cubic intermetallic CoCu2 in #225; PBEsol; single-crystal elastic constant C44: 0.82 GPa
trigonal intermetallic TaW2Ru9 in #164; PET-OMat-S (machine-learned potential); single-crystal elastic constant C44: 125.7 GPa; highest Γ-point phonon frequency of the simulation cell: 227.0 cm-1
tetragonal intermetallic YVAl6 in #107; PET-OMat-S (machine-learned potential); single-crystal elastic constant C44: 66.15 GPa; Poisson's ratio (Voigt–Reuss–Hill average): 0.226; longitudinal wave speed cL in a polycrystal: 6.770 km s⁻¹; isotropic aggregate VS: 4.027 km s⁻¹; θD^el: 514.5 K
tetragonal TiVO4 (titanium vanadium oxide) in #113; MACE-MPA-0 (machine-learned potential); single-crystal elastic constant C44: 88.76 GPa; Poisson's ratio (Voigt–Reuss–Hill average): 0.306; longitudinal wave speed cL in a polycrystal: 8.525 km s⁻¹; isotropic aggregate VS: 4.510 km s⁻¹; θD^el: 684.5 K
hexagonal Tl3Br2I in #187; PET-MAD-S 1.6 (machine-learned potential); single-crystal elastic constant C44: 10.68 GPa; Poisson's ratio (Voigt–Reuss–Hill average): 0.351; longitudinal wave speed cL in a polycrystal: 1.991 km s⁻¹; isotropic aggregate VS: 0.955 km s⁻¹; θD^el: 94.06 K
tetragonal VTaC2 (vanadium tantalum carbide) in #123; SevenNet-l3i5 (machine-learned potential); single-crystal elastic constant C44: 105.3 GPa; Poisson's ratio (Voigt–Reuss–Hill average): 0.294; longitudinal wave speed cL in a polycrystal: 7.140 km s⁻¹; isotropic aggregate VS: 3.857 km s⁻¹; θD^el: 587.4 K
Sc2InN3 in I4/mmm; PBE; single-crystal elastic constant C44: 134.2 GPa
rhombohedral SnBiSbTe4 in #160; LDA; single-crystal elastic constant C44: 37.45 GPa
tetragonal TaNbN (tantalum niobium nitride) in #129; PET-MAD-S 1.6 (machine-learned potential); single-crystal elastic constant C44: 107.6 GPa
trigonal intermetallic NiAgIn3 in #156; PET-OMat-S (machine-learned potential); single-crystal elastic constant C44: 28.03 GPa
trigonal SnC3Si12 in #156; MACE-MPA-0 (machine-learned potential); single-crystal elastic constant C44: 29.95 GPa; highest Γ-point phonon frequency of the simulation cell: 581.3 cm-1; ΔE_mix vs. P3m1 SnSi3 and P3m1 CSi3: 56.37 meV/atom
trigonal Pb6S5Se in #164; MACE-MPA-0 (machine-learned potential); single-crystal elastic constant C44: 35.50 GPa; Poisson's ratio (Voigt–Reuss–Hill average): 0.286; longitudinal wave speed cL in a polycrystal: 3.312 km s⁻¹; isotropic aggregate VS: 1.813 km s⁻¹; θD^el: 198.8 K
Zn5S2Te3 in R3m; PET-OMat-S+D3(BJ) (machine-learned potential); single-crystal elastic constant C44: 20.24 GPa
ScGaO3 in R32; PBEsol; single-crystal elastic constant C44: 78.25 GPa; highest Γ-point phonon frequency of the simulation cell: 646.1 cm-1; Poisson's ratio (Voigt–Reuss–Hill average): 0.316; longitudinal wave speed cL in a polycrystal: 7.844 km s⁻¹; isotropic aggregate VS: 4.065 km s⁻¹; θD^el: 616.0 K
MgHg4S5 in I-4m2; MACE-MPA-0 (machine-learned potential); single-crystal elastic constant C44: 24.62 GPa
tetragonal intermetallic TiNbRu2 in #123; MACE-MPA-0 (machine-learned potential); single-crystal elastic constant C44: 57.52 GPa
CsLiBr2 in P4/nmm; PBE; single-crystal elastic constant C44: 4.03 GPa; Poisson's ratio (Voigt–Reuss–Hill average): 0.335
CoVP2 in P63/mmc; MACE-MPA-0 (machine-learned potential); single-crystal elastic constant C44: 164.2 GPa
tetragonal intermetallic Ti2AuCu in #99; PET-OMAD-S (machine-learned potential); single-crystal elastic constant C44: 96.18 GPa; Poisson's ratio (Voigt–Reuss–Hill average): 0.296; longitudinal wave speed cL in a polycrystal: 4.848 km s⁻¹; isotropic aggregate VS: 2.610 km s⁻¹; θD^el: 350.9 K
rhombohedral MgZnHg6SeSTe6 in #160; MACE-MPA-0 (machine-learned potential); single-crystal elastic constant C44: 12.66 GPa; highest Γ-point phonon frequency of the simulation cell: 256.8 cm-1; ΔE_mix vs. R3m Zn2Hg6SeSTe6 and R3m Mg2Hg6SeSTe6: 4.491 meV/atom; Poisson's ratio (Voigt–Reuss–Hill average): 0.326; longitudinal wave speed cL in a polycrystal: 2.904 km s⁻¹; isotropic aggregate VS: 1.476 km s⁻¹
trigonal Hf2Zr2S3Se5 in #156; MACE-MPA-0+D3(BJ) (machine-learned potential); single-crystal elastic constant C44: 9.29 GPa
trigonal TiW3Al2C2 (titanium tungsten aluminum carbide) in #156; PET-OMat-S (machine-learned potential); single-crystal elastic constant C44: 118.5 GPa
trigonal intermetallic NiCuAl3 in #164; EAM (force field); single-crystal elastic constant C44: 18.12 GPa; Poisson's ratio (Voigt–Reuss–Hill average): 0.443; longitudinal wave speed cL in a polycrystal: 4.876 km s⁻¹; isotropic aggregate VS: 1.564 km s⁻¹; θD^el: 211.0 K
Li2TiMoO6 in R3; PET-MAD-S 1.6+D3(BJ) (machine-learned potential); single-crystal elastic constant C44: 44.90 GPa
tetragonal Cd3Hg2SeTe4 in #119; PBE; single-crystal elastic constant C44: 18.64 GPa; Poisson's ratio (Voigt–Reuss–Hill average): 0.338; longitudinal wave speed cL in a polycrystal: 2.936 km s⁻¹; isotropic aggregate VS: 1.453 km s⁻¹; θD^el: 148.3 K
rhombohedral Ru4GeSi3 in #146; MACE-MPA-0 (machine-learned potential); single-crystal elastic constant C44: 97.08 GPa; Poisson's ratio (Voigt–Reuss–Hill average): 0.240
YInO3 in R32; MACE-MPA-0+D3(BJ) (machine-learned potential); single-crystal elastic constant C44: 57.70 GPa; Poisson's ratio (Voigt–Reuss–Hill average): 0.334; longitudinal wave speed cL in a polycrystal: 6.112 km s⁻¹; isotropic aggregate VS: 3.049 km s⁻¹; θD^el: 423.0 K
tetragonal intermetallic YPtCd in #107; PET-OMat-S (machine-learned potential); single-crystal elastic constant C44: 24.70 GPa; Poisson's ratio (Voigt–Reuss–Hill average): 0.342; longitudinal wave speed cL in a polycrystal: 3.484 km s⁻¹; isotropic aggregate VS: 1.707 km s⁻¹; θD^el: 205.3 K
trigonal intermetallic NiCuAl in #156; MACE-MPA-0 (machine-learned potential); single-crystal elastic constant C44: 50.81 GPa
rhombohedral magnesium metasilicate in #155; MACE-MPA-0 (machine-learned potential); single-crystal elastic constant C44: 117.6 GPa; highest Γ-point phonon frequency of the simulation cell: 809.8 cm-1; Poisson's ratio (Voigt–Reuss–Hill average): 0.260; longitudinal wave speed cL in a polycrystal: 9.836 km s⁻¹; isotropic aggregate VS: 5.599 km s⁻¹; θD^el: 893.2 K; vs measured: MgSiO3 (Pbca): Poisson's ratio = 0.215 (295 K, Voigt-Reuss-Hill average of measured elastic constants); MgSiO3 (enstatite, Pbca): Debye temperature = 731 K (from elastic constants, from room-temperature mean sound velocity); MgSiO3 (perovskite, Pnma): longitudinal speed of sound = 10.94 km/s (298 K), transverse speed of sound = 6.53 km/s (298 K)
rhombohedral ZrSiC2 in #160; PET-OMat-S (machine-learned potential) (remark: doubtful: the cell is unstable against strain in DFT); single-crystal elastic constant C44: 22.46 GPa; Poisson's ratio (Voigt–Reuss–Hill average): 0.342; longitudinal wave speed cL in a polycrystal: 7.156 km s⁻¹; isotropic aggregate VS: 3.508 km s⁻¹; θD^el: 492.1 K
rhombohedral Sn2CGe in #160; MACE-MPA-0 (machine-learned potential); single-crystal elastic constant C44: 23.20 GPa; Poisson's ratio (Voigt–Reuss–Hill average): 0.347; estimated Vickers hardness (empirical correlation): 3.766 GPa